First-principles data

Formula	Space group	System	Functional	Remark	Highest phonon wavenumber at q = 0 (without LO–TO splitting) [cm⁻¹]	measured
orthorhombic GaAl$_2$P$_2$As	No. 44	+1.5% shear strain between [001] and [100]	CHGNet 0.3.0+D3(BJ) (machine-learned potential)	without LO-TO splitting	354	-
tetragonal KNa$_2$LiO$_2$	No. 107	-	DFT-r2SCAN	without LO-TO splitting	878	-
orthorhombic MgW	No. 65	-1% biaxial strain in the (010) plane	PET-OMat-S (machine-learned potential)	without LO-TO splitting	302	-
BaCaTi2O6	Pmm2	on the lattice of BaSrTi2O6	DFT-PBEsol	without LO-TO splitting	778	-
tetragonal Bi$_2$RuAlO$_6$	No. 123	-	MACE-MPA-0 (machine-learned potential)	without LO-TO splitting	674	-
rhombohedral SnSi$_3$O$_8$	No. 160	-	DFT-PBEsol	without LO-TO splitting	1205	-
dolomite-type SrB2SnO6	R-3	+2% biaxial strain in the (0001) plane	DFT-PBE	without LO-TO splitting	1167	-
rhombohedral PbAs$_2$O$_2$Te$_2$	No. 166	-	r²SCAN+rVV10	without LO-TO splitting	347	-
rock-salt InN	No. 225	-1.5% biaxial strain in the (001) plane	RPBE	without LO-TO splitting	284	InN (F-43m): highest zone-centre phonon 457 cm⁻¹ (film, Raman scattering)
PtSe$_2$	-	two-dimensional crystal, -2% biaxial strain in its plane	SevenNet-0 (machine-learned potential)	without LO-TO splitting	176	-
monoclinic Sn$_3$SiSe$_8$	No. 12	-	PET-MAD-S 1.6 (machine-learned potential)	without LO-TO splitting	337	-
GaAl2B3P6	P3m1	-	DFT-PBEsol	without LO-TO splitting	729	-